Simulation summary

Task: estimate the DFT (PBE) result for AlSbO3 in C2/m.
Answer: formation energy -2.15 eV per atom

Q: What does r2SCAN meta-GGA give for Hf2Mn3Si in P63/mmc?
A: The formation energy is -0.41 eV per atom.

Task: estimate the r2SCAN+rVV10 result for Bi2Ge2Te5 in P3m1, No. 156.
Answer: formation energy -0.15 eV per atom
Experimentally, Bi2Ge2Te5 (P-3m1) has a formation enthalpy of -210 kJ/mol (powder, 298 K, EMF of concentration cells).

Q: What does r2SCAN meta-GGA give for ZrS2 in Pnma, No. 62?
A: The formation energy is -1.65 eV per atom.
As measured, ZrS2 (hexagonal, P-3m1) has a formation enthalpy of -577.4 kJ/mol (298 K).

Q: What does r2SCAN+rVV10 give for USb in R-3m, No. 166?
A: The formation energy is -0.66 eV per atom.
Measurements on USb (Fm-3m) find a formation enthalpy of -138.5 kJ/mol (298.15 K, direct reaction calorimetry).

Task: estimate the r2SCAN+rVV10 result for PbSe in R3m.
Answer: formation energy -0.50 eV per atom
As measured, PbSe (cubic, Fm-3m) has a formation enthalpy of -103 kJ/mol, or -0.534 eV/atom.

Q: What does r2SCAN meta-GGA give for SnCs2GeI6 in Fm-3m, No. 225?
A: The formation energy is -0.99 eV per atom.

Q: What does r2SCAN meta-GGA give for Hf2ScAgO6 in C2/m, No. 12?
A: The formation energy is -3.09 eV per atom.